Simulation summary

1. ordered Sb2S0.5Se0.5Te2 (space group Pm), sheet, 1 layer: HSE06@PBE computed band gap Eg 1.20 eV
2. bismuth molybdenum nitride (BiMoN3) (space group P4mm), sheet, 2 layers: DFT (LDA) computed band gap Eg 0.00 eV
3. ordered BiTe0.5Se0.5 (space group R-3m): DFT-PBEsol computed band gap Eg 0.00 eV
4. La3YN4 (space group Pm-3m): DFT-PBEsol computed band gap Eg 0.00 eV
5. palladium nickel silicide (PdNiSi2) (space group P21/m), (001) face, 11.7 Å film: DFT (LDA) computed band gap Eg 0.00 eV
6. In2AlP2As (space group P3m1): HSEsol computed band gap Eg 1.44 eV
7. indium iodide (InI), sheet: vdW-DF-cx computed band gap Eg 2.17 eV
8. intermetallic Au2AgPd (space group P-6m2), (11-20) face, 4.3 Å film: DFT-PBE computed band gap Eg 0.00 eV
9. ZnSiN2 (space group R-3m), (11-20) face, 8.5 Å film: HSE06@PBE computed band gap Eg 2.48 eV
10. calcium cadmium arsenide (CaCd2As2) (space group P-3m1), (11-20) face, 6.7 Å film: HSE06@PBE computed band gap Eg 0.70 eV
11. ordered Na2Se0.75S0.25 (space group Pm-3m): HSE06@PBE computed band gap Eg 3.06 eV
12. hexagonal diamond Sn (space group P63/mmc), (0001) face, 7.6 Å film, hydrogen-capped: r2SCAN+SOC computed band gap Eg 0.17 eV [lab value: bulk Sn (α (gray tin), Fd-3m): band gap 0.0 eV (zero-gap)]
13. ordered AlP0.5As0.25Sb0.25 (space group Cm), (010) face, 10.1 Å film: HSE06@PBE computed band gap Eg 1.32 eV
14. chalcopyrite MgSnAs2 (space group I-42d): rSCAN computed band gap Eg 0.94 eV
15. rock-salt CaSe (space group Fm-3m), (001) face, 8.8 Å film: HSE06@PBE computed band gap Eg 3.44 eV [lab value: bulk CaSe (NaCl structure, Fm-3m): band gap 3.85 eV (2 K, indirect, X-Gamma)]
16. In3AlP3Sb (space group Aem2): HSE06@PBE computed band gap Eg 0.93 eV
17. perovskite NaMgF3 (space group Pnma), (001) face, 10.7 Å film: r2SCAN+rVV10 computed band gap Eg 6.82 eV
18. zinc-blende CdTe (space group F-43m), (110) surface, 7.0 Å film: DFT (LDA) computed band gap Eg 1.58 eV [lab value: bulk CdTe (cubic, F-43m): band gap 1.45 eV]
19. ReWMo2P4As4 (space group P1): DFT-PBEsol computed band gap Eg 0.00 eV
20. CaBi2 (space group Cmcm), (001) surface, 11.3 Å film: r2SCAN+D3(BJ) computed band gap Eg 0.00 eV [lab value: bulk CaBi2 (Cmcm): band gap 0 eV (a metal, no gap)]
21. hexagonal ZnTe (space group P63mc), (10-10) face, 15.1 Å film: PBE0@PBE computed band gap Eg 2.98 eV [lab value: ZnTe (P63mc): band gap 2.3 eV (nanostructure, micro-photoluminescence of single nanowires at room temperature)]
22. SnSi2O6 (space group C2): HSE06@PBE computed band gap Eg 5.06 eV
23. gallium arsenide (GaAs), (110) face, 18.3 Å film: DFT (LDA) computed band gap Eg 0.49 eV [lab value: bulk GaAs (cubic, F-43m): band gap 1.4 eV (298 K)]
24. Fe, (001) film, about 10 Å thick: DFT-PBEsol computed band gap Eg 0.00 eV